How well do first-principles methods describe RbSb3Se5 (P21/c)?

Volume: lab: 29.61 Å³/atom (diffraction) | calculated: r²SCAN+rVV10 30.06 Å³/atom